Al4P3Sb (space group Cm), neutral interstitial aluminum, calculated in a cell of 32 atoms by PBEsol => calculated widest gap in the density of states around E_F 0.410 eV, calculated HOMO-LUMO energy gap ΔE_HL 0.000 eV
ThCr2Si2-type LaCo2P2 by PBEsol => magnetic moment 0.17 Bohr magnetons per atom; vs expt.: saturation moment per atom = 0.16 μB
α-WO3 (space group P4/ncc) by PET-OMat-S (machine-learned potential) (remark: doubtful) => volume per atom 14.3 Å3/atom; vs expt.: volume = 13.74 Å³/atom (diffraction)
InGaSe2 (space group P63mc), Br substituting for Se (next to 3 Ga), under -1.5% of biaxial strain in the (0001) plane, 6.25% Br by PBE+D3(BJ) => cell parameter a 3.831 Å, cell length c 16.57 Å, ⟨d_NN⟩ (dopant site, 3-fold coordination) 2.666 Å, volume change per atom 0.270 %
BiSbS3 (space group Pnma), two-dimensional (2D) nanosheet, 1 monolayer by PBE+D3(BJ) => ionization potential (IP) 5.82 eV
Ba2ZrTiO6 (space group P4/mmm) by MACE-MPA-0+D3(BJ) (machine-learned potential) => volume per atom 14.0 Å3/atom
L11 PtCu (space group R-3m) by EAM (force field) => volume per atom 12.8 Å3/atom
YHg (space group Pm-3m), (110) surface, 10.4 Å film by PBEsol => surface energy per unit area 1.04 J m⁻²
Bi, (11-20)-oriented film, thickness of about 12 Å, with substitution of the outermost Bi by In by LDA => calculated energy gap 0.00 eV
NbSTe (space group R3m) by rev-vdW-DF2 => calculated energy gap 0.00 eV
HfZrO4 (space group Pc), neutral O vacancy (site 3 of 4), 24-atom cell, from the pure elements by optB88-vdW (remark: doubtful: it includes the strain energy of another functional's geometry) => formation energy 6.89 eV
Hf3TiO8 (space group Fmm2) by PBEsol => cell parameter a 7.049 Å, cell length b 7.049 Å, cell length c 10.29 Å
Co4HfZrSiGe3 (space group Amm2) by PBEsol => density of states within about 0.4 eV of the Fermi energy 0.661 states/eV per atom, mixing energy relative to Co4HfZrSi4 and Co4HfZrGe4 in the Cmmm structure 0.5 meV per atom
monoclinic Na2CO3 by PBE => volume per atom 12.0 Å3/atom; vs expt.: volume = 11.52 Å³/atom (diffraction)
Ti4HgPbC2 (space group P-6m2), bismuth on the lead site, sublattice concentration 1/4 by PBE => density of states within about 0.4 eV of the Fermi energy 0.531 states/eV per atom
rocksalt VC (space group Fm-3m), titanium on the vanadium site, sublattice concentration 1/16 by PBEsol => density of states within about 0.4 eV of the Fermi energy 0.536 states/eV per atom
TiV7Al4C4 (space group Pm), Nb substituting for V (site 7 of 7), 14.3% Nb by SCAN => density of states within about 0.4 eV of the Fermi energy 0.499 states/eV per atom
BiSbSe3 (space group R3m), two-dimensional (2D) nanosheet, 2 ML by r2SCAN+rVV10 (remark: doubtful) => E_vac − E_CBM 5.08 eV
LaAlO3 (space group Imma), calcium on the lanthanum site, 25% Ca doping by PBEsol => calculated widest gap in the density of states around E_F 4.063 eV, calculated HOMO-LUMO energy gap ΔE_HL 0.000 eV; vs expt.: undoped LaAlO3 (R-3c): band gap = 5.6 eV (single crystal, optical measurement)
SrCuSb (space group P63/mmc), neutral copper-on-antimony antisite defect, calculated in a cell of 24 atoms by PBEsol (remark: doubtful) => density of states within about 0.4 eV of the Fermi energy 0.206 states/eV per atom
CaHgAs (space group P-62m) by revPBE+D3(BJ) => density of states within about 0.4 eV of the Fermi energy 0.381 states/eV per atom
Al2PAs (space group R3m), neutral interstitial arsenic, calculated in a cell of 28 atoms by PBEsol (remark: doubtful) => total spin magnetic moment of the cell 0.381 Bohr magnetons, largest on-site spin moment 0.055 Bohr magnetons
Pd3Cu (space group I4/mmm), (100) surface plane, 7.6 Å slab by PBEsol => density of states within about 0.2 eV of the Fermi energy 1.373 states/eV per atom
PdNiGeSi (space group Pmn21), (100) surface, 5.1 Å film by PBE => density of states within about 0.2 eV of the Fermi energy 0.420 states/eV per atom